Computed values

A neutral S interstitial (Sᵢ) in ordered Cd₀.₁₂₅Zn₀.₈₇₅S₀.₈₇₅Se₀.₁₂₅ [Pm] (supercell size: 32 atoms) was studied in vdW-DF-cx, where its computed largest E_g near the Fermi energy equals 1.416 eV and its computed HOMO-LUMO gap equals 1.416 eV. A sheet of Sn2GeS2Se4 was studied in HISS, where its computed largest E_g near the Fermi energy equals 1.538 eV and its computed HOMO-LUMO gap equals 1.538 eV. Neutral Al on the As site (Al_As) (site 2 of 2) in ordered AlP₀.₂₅As₀.₇₅ [I4̄2m] (supercell size: 64 atoms) was studied in r²SCAN+rVV10, where its computed largest E_g near the Fermi energy equals 0.327 eV and its computed HOMO-LUMO gap equals 0.000 eV. Mg substituting for Zn (site 5 of 8) in ZnS [P3m1] (1 in 24) was studied in HSE12, where its computed largest E_g near the Fermi energy equals 3.736 eV and its computed HOMO-LUMO gap equals 3.736 eV. Experiment gives undoped ZnS (phase not stated) a band gap of 3.54 eV (300 K, direct). Within RS-DDH, a neutral F vacancy (next to 1 Cl and 5 Cs) in Cs2BrClF2 [I4mm] (30-atom cell) (remark: doubtful) is found to have a computed largest E_g near the Fermi energy of 4.088 eV. InAlS₃ [P6₃/mmc] was studied in r2SCAN meta-GGA, where its computed largest E_g near the Fermi energy equals 1.745 eV and its computed HOMO-LUMO gap equals 1.745 eV. In₇PbO₁₂ [P1̄] (widely separated impurity pair) was studied in HSE06 hybrid DFT, where its computed largest E_g near the Fermi energy equals 1.296 eV and its computed HOMO-LUMO gap equals 1.296 eV. Within HSE06 hybrid DFT, a substitutional Ta impurity at the Ag site (Ta_Ag) in AgAlS₂ (silver aluminum disulfide) [P3m1] (1/9 substitution) is found to have a computed largest E_g near the Fermi energy of 1.086 eV, a computed HOMO-LUMO gap of 0.000 eV, a total magnetization of the cell of 4 Bohr magnetons and a largest atomic spin magnetic moment of 1.559 Bohr magnetons. As measured, undoped AgAlS2 (chalcopyrite, I-42d) has a band gap of 3.13 eV. A substitutional Te impurity at the S site (Te_S) (site 7 of 12) in GeS₂ (germanium(IV) sulfide) [Pc] (1/24 substitution) was studied in DD-r²SCANH, where its computed largest E_g near the Fermi energy equals 3.611 eV and its computed HOMO-LUMO gap equals 3.611 eV. Measurements on undoped GeS2 (amorphous) find an optical gap of 3.2 eV (298 K, approximate). Within HSE06 hybrid DFT, neutral As on the P site (As_P) (site 4 of 5) in In₃Al₃P₅As [Pmm2] (supercell size: 24 atoms) is found to have a computed largest E_g near the Fermi energy of 1.956 eV and a computed HOMO-LUMO gap of 1.956 eV. Within HSE06 hybrid DFT, pseudo-hollandite TlCr₅S₈ (remark: not the ground state) is found to have a computed largest E_g near the Fermi energy of 1.656 eV, a computed HOMO-LUMO gap of 1.656 eV and a largest atomic spin magnetic moment of 2.981 Bohr magnetons. Within MGGAC, BaNb₂O₆ (barium metaniobate) [Pbam] is found to have a computed largest E_g near the Fermi energy of 3.277 eV and a computed HOMO-LUMO gap of 3.277 eV. In experiments on BaNb2O6 (C2221), the band gap is 3.84 eV (powder, diffuse reflectance). Within HISS+SOC, neutral Al on the In site (Al_In) (site 5 of 5) in In₅AlP₅As [Cm] (supercell size: 36 atoms) is found to have a computed largest E_g near the Fermi energy of 1.937 eV and a computed HOMO-LUMO gap of 1.937 eV. Within r²SCAN-L, neutral S on the Ni site (S_Ni) (site 1 of 2) in tavorite LiNiSO₄F (supercell size: 32 atoms) is found to have a computed largest E_g near the Fermi energy of 1.555 eV and a computed HOMO-LUMO gap of 1.555 eV. Within r²SCAN+rVV10, a substitutional Ga impurity at the Ag site (Ga_Ag) in tetragonal AIS (1/8 substitution) is found to have a computed largest E_g near the Fermi energy of 0.244 eV and a computed HOMO-LUMO gap of 0.046 eV. Experimentally, undoped AgInS2 (tetragonal chalcopyrite, I-42d) has a band gap of 1.87 eV. Within HSE06 hybrid DFT, a neutral Se vacancy (site 1 of 2) in La4SSe5 [Immm] (30-atom cell) (remark: doubtful: the moment doesn't fit the electron count, so bands are partly filled on this k-mesh) is found to have a computed largest E_g near the Fermi energy of 1.308 eV, a computed HOMO-LUMO gap of 0.000 eV, a total magnetization of the cell of 1 Bohr magnetons and a largest atomic spin magnetic moment of 0.060 Bohr magnetons.